Computed values

GdPdSi (space group P-6m2) by DFT (r2SCAN) -> formation energy from the elements -0.95 eV per atom
Eu3(OH)F5 (space group Cm) by DFT (r2SCAN) (remark: the magnetic order is undecided) -> net magnetization 2.10 μB per atom
strontium metavanadate (space group C2/m) by r2SCAN+rVV10 -> bulk elastic modulus 91 GPa
Ti6HgAlN2 (space group Fm-3m) by DFT (r2SCAN) -> crystallographic density Dx 6.37 g/cm3, energy relative to competing phases 33 meV/atom, E_coh per atom 5.17 eV per atom, density of states at the Fermi level 0.67 per eV per atom
ordered NaBr0.5Cl1.5 (space group C2/m) by DFT (r2SCAN) -> V/N 25.8 Å³/atom
SrRuSbO6 (space group P312) by DFT (r2SCAN) -> computed smallest direct band-gap energy Eg,dir 1.36 eV
NiMnAc2O6 (space group Fm-3m) by PBE+U -> formation energy from the elements -2.69 eV per atom
potassium lanthanum sulfide (space group P3m1) by DFT-PBE -> computed E_gap 2.66 eV [experiment: KLaS2 (R-3m): optical gap = 3.82 eV (at room temperature, from the photoluminescence excitation spectrum, on a lightly Eu-doped single crystal)]